[WC] orthorhombic Sr2PdO3 [Immm, orthorhombic], ε_[001] = +1%, uniaxial: average volume per atom = 14.9 A^3/atom; vs lab value: unstrained Sr2PdO3 (Immm): volume = 15.10 Å³/atom (diffraction)
[PBEsol] C14 MgZn2: average volume per atom = 15.9 A^3/atom; vs lab value: volume = 16.23 Å³/atom (diffraction)
[LAK] Zr3GeO8 [Pmmm]: average volume per atom = 12.3 A^3/atom; vs lab value: Zr3GeO8 (I-42m): volume = 10.91 Å³/atom (diffraction)
[PBEsol] rock salt ZnO, +0.5% equibiaxial strain in (001): average volume per atom = 9.8 A^3/atom; vs lab value: unstrained ZnO (P63mc): volume = 11.90 Å³/atom (293 K, diffraction)
[r2SCAN] α-Li2O, -0.8% equibiaxial strain in (111): average volume per atom = 8.1 A^3/atom; vs lab value: unstrained Li2O (Fm-3m): volume = 8.18 Å³/atom (diffraction)
[PET-MAD-S 1.6 (machine-learned potential)] Al4NPSb2 [R3m], at 1 GPa: average volume per atom = 21.6 A^3/atom
[PBEsol] elpasolite Cs2NaYCl6: average volume per atom = 30.3 A^3/atom; vs lab value: volume = 30.97 Å³/atom (diffraction)
[PET-MAD-S 1.6+D3(BJ) (machine-learned potential)] Ga2PAs [P3m1]: average volume per atom = 21.2 A^3/atom